When tetragonal K<sub>2</sub>RuN<sub>2</sub> (I4/mmm) is calculated with PBE, the density is 3.12 g/cm3, the ΔE vs. competing phases is 562 meV per atom, the E<sub>coh</sub> per atom is 3.32 eV atom⁻¹ and the N(E<sub>F</sub>) is 0.90 per eV per atom.
When HgSc₂S₄ (Fd-3m) is calculated with r2SCAN+rVV10, the heat of formation is -1.66 eV atom⁻¹.
We ran r2SCAN+rVV10 on monoclinic Ge<sub>3</sub>O<sub>4</sub>F<sub>4</sub> (P2/m) and found that its heat of formation is -2.17 eV atom⁻¹.
We ran r²SCAN on orthorhombic Na<sub>2</sub>CoOTe (Ima2) and found that its V/N is 17.8 Å³ per atom.
We ran vdW-DF-cx on tetragonal SrCa<sub>2</sub>Se<sub>2</sub>S (I4mm) and found that its calculated band gap E<sub>g</sub> is 2.08 eV.
We ran r²SCAN on tetragonal KMg<sub>4</sub>N<sub>3</sub> (P4/mmm) and found that its V/N is 15.4 Å³ per atom.
When orthorhombic CaZrO<sub>3</sub> is calculated with r²SCAN, the calculated min. direct gap is 4.58 eV.
We ran PBE on rhombohedral MgAg<sub>5</sub>Ga<sub>3</sub> (R-3c) and found that its modulus of rigidity is 14 GPa and its E-modulus is 40 GPa.
When KAuP (P63/mmc) is calculated with r²SCAN, the heat of formation is -0.43 eV atom⁻¹.
We ran r2SCAN+rVV10 on trigonal CdAsBr<sub>2</sub> (P-3m1) and found that its density is 5.21 g/cm3 and its E<sub>coh</sub> per atom is 2.58 eV atom⁻¹.
When NbSb (Cmcm) is calculated with r²SCAN, the density is 7.71 g/cm3, the ΔE vs. competing phases is 262 meV per atom, the E<sub>coh</sub> per atom is 4.58 eV atom⁻¹ and the N(E<sub>F</sub>) is 0.45 per eV per atom.
We ran r²SCAN on orthorhombic MgAuF<sub>7</sub> (Imma) and found that its density is 4.45 g/cm3, its ΔE vs. competing phases is -34 meV per atom and its E<sub>coh</sub> per atom is 3.19 eV atom⁻¹.
We ran r2SCANh on rhombohedral ordered Hg<sub>0.5</sub>Cd<sub>0.5</sub>O (R-3m) and found that its magnetic moment is 0.00 μB/atom.
When rhombohedral NaCrTc<sub>2</sub>O<sub>6</sub> (R3) is calculated with r2SCAN+U, the V/N is 10.9 Å³ per atom.
We ran PBE on RbLuO2 (R-3m) and found that its V/N is 16.7 Å³ per atom. When RbLuO2 (R-3m) is measured, the volume is 15.98 Å³/atom (diffraction).
We ran r²SCAN on monoclinic Na<sub>2</sub>BeSi<sub>5</sub>O<sub>12</sub> (C2) and found that its heat of formation is -2.80 eV atom⁻¹.
When rhombohedral CaHfN<sub>2</sub> (R-3m) is calculated with r²SCAN, the V/N is 13.0 Å³ per atom.
When orthorhombic FePdCu (Imm2) is calculated with r²SCAN, the V/N is 13.0 Å³ per atom.
We ran r2SCAN+rVV10 on orthorhombic Re<sub>3</sub>SiAs<sub>6</sub> (Fmm2) and found that its heat of formation is -0.19 eV atom⁻¹.
We ran vdW-DF-cx on GeAs4Te7 (P-3m1) and found that its heat of formation is -0.03 eV atom⁻¹.
When orthorhombic KBaCo<sub>4</sub>P<sub>4</sub> (Cmmm) is calculated with PBEsol+DMFT at 600 K with a fixed double counting, paramagnetic, the PM-state E<sub>gap</sub> (DMFT) is 0.0 eV, the mass enhancement m*/m from DFT+DMFT is 1.4, the DMFT electronic specific heat coefficient per formula unit is 32.0 mJ/(mol K²), the largest equal-time local moment along one axis in DMFT is 1.40 μB and the maximum persistent local magnetic moment along one axis in the paramagnetic state (DMFT) is 0.2 μB.
We ran HSEsol on tetragonal LiAgIn<sub>2</sub>Te<sub>4</sub> (I-42m) and found that its magnetic moment is 0.00 μB/atom.
When tetragonal YCuOSe (P4mm) is calculated with r2SCAN+rVV10, the heat of formation is -2.19 eV atom⁻¹.
When monoclinic FeRhS<sub>4</sub> (P2<sub>1</sub>/c) is calculated with r²SCAN, the density is 5.54 g/cm3, the ΔE vs. competing phases is 64 meV per atom, the E<sub>coh</sub> per atom is 4.13 eV atom⁻¹ and the N(E<sub>F</sub>) is 0.47 per eV per atom.